DFT results

formula & space group & method & remark & result & measured \\
\hline
TiBi & P63/mmc & DFT-r2SCAN & - & interband imaginary permittivity ε″ at 0.5 eV 37; interband imaginary permittivity ε″ at 0.75 eV 32; interband imaginary permittivity ε″ at 1 eV 25; interband imaginary permittivity ε″ at 1.25 eV 21; interband imaginary permittivity ε″ at 1.5 eV 16; interband imaginary permittivity ε″ at 2 eV 18 & - \\
GaLa$_{2}$P$_{3}$Pd$_{4}$ & P-4m2, No. 115 & DFT-HSE06 & - & computed band-gap energy 0.00 eV & - \\
Na3AgZr2Se6 & C2/m & DFT-r2SCAN & - & electron effective mass m* 0.88 m_0 & - \\
Ce$_{3}$Pt$_{4}$ & R-3, No. 148 & DFT-r2SCAN & - & magnetic moment per atom 0.41 μ_B/atom & - \\
HfCu2 & P6/mmm & DFT-r2SCAN & - & shear modulus G 55.1 GPa; Young's modulus E 146 GPa; Poisson's ratio ν 0.33; ρ 11.4 g/cm3; bulk modulus of elasticity 138 GPa; universal elastic anisotropy index 0.18 & - \\
ScZrPt4Ga2 & P-6m2 & DFT-r2SCAN & - & shear modulus G 58.3 GPa; Young's modulus E 158 GPa; Poisson's ratio ν 0.35; ρ 12.8 g/cm3; bulk modulus of elasticity 177 GPa; universal elastic anisotropy index 0.18 & - \\
K$_{4}$(H$_{2}$P$_{2}$O$_{7}$)$_{2}$·H$_{2}$O & C2/c, No. 15 & DFT-r2SCAN & - & O 2p electron count per atom (filled states) 5.0; VBM-referenced center of mass of the occupied O 2p partial DOS -2.49 eV & - \\
AuInS$_{4}$Zn$_{2}$ & I-42m, No. 121 & DFT-r2SCAN & - & E$_{f}$ -0.67 eV per atom & - \\
Mn5B6 & Cmmm & DFT-r2SCAN & metallic, and in good metals electrons carry most of the heat & Pugh ratio (K/G) 1.29; longitudinal speed of sound 8.94 km s⁻¹; transverse sound velocity 5.51 km s⁻¹; mean sound speed 6.08 km s⁻¹; characteristic Debye temperature Θ 897 K; minimum lattice thermal conductivity κ$_{min}$ 2.7 W m⁻¹ K⁻¹ & - \\
Pd$_{11}$Zr$_{9}$ & I4/m, No. 87 & DFT-r2SCAN & - & real part of the relative permittivity at 633 nm -1.2; ε$_{2}$ at 633 nm 15 & - \\
AgCsKP & P2$_{1}$/m, No. 11 & r²SCAN+rVV10 & - & K quadrupolar coupling constant C$_{Q}$ (absolute value) 1.41 MHz; highest K NQR frequency 0.775 MHz; principal EFG component V$_{zz}$ at the Ag site -23.4 ×10²¹ V/m²; EFG asymmetry parameter η at the Ag site 0.15; principal EFG component V$_{zz}$ at the P site -2.63 ×10²¹ V/m²; EFG asymmetry parameter η at the P site 0.55 & - \\
BaBiCl$_{6}$Cs & P-31c, No. 163 & r²SCAN+rVV10 & - & Ba quadrupolar coupling constant C$_{Q}$ (absolute value) 34.2 MHz; highest Ba NQR frequency 17.1 MHz; principal EFG component V$_{zz}$ at the Bi site 0.94 ×10²¹ V/m²; EFG asymmetry parameter η at the Bi site 0.00; Bi quadrupolar coupling constant C$_{Q}$ (absolute value) 9.55 MHz; highest Bi NQR frequency 1.59 MHz & - \\
Cl$_{8}$In$_{2}$PaPb & P2/m, No. 10 & r²SCAN+rVV10 shifted to the HSE06 gap & - & refractive index at 589 nm at 28° to the c axis 1.84; refractive index at 589 nm for light polarized along b 1.93; refractive index at 589 nm for light polarized at 40° to a 1.96 & - \\
La$_{3}$Se$_{6}$Y$_{2}$ & R-3m, No. 166 & r²SCAN+rVV10 & - & interband imaginary permittivity ε″ at 3 eV 3.3; interband imaginary permittivity ε″ at 5 eV 7.9 & - \\
CuIrSn$_{4}$ & I4$_{1}$/amd, No. 141 & DFT-r2SCAN & - & CIE 1976 lightness 84; colour parameter a* -2; b* 6; C* (CIELAB color) 6 & - \\
hexagonal La$_{2}$Ni$_{7}$ & - & DFT-r2SCAN & - & magnetic moment per atom 0.15 μ_B/atom & saturation moment per atom 0.08556 μB (in a saturating field, 4.2 K, magnetisation extrapolated from high field) \\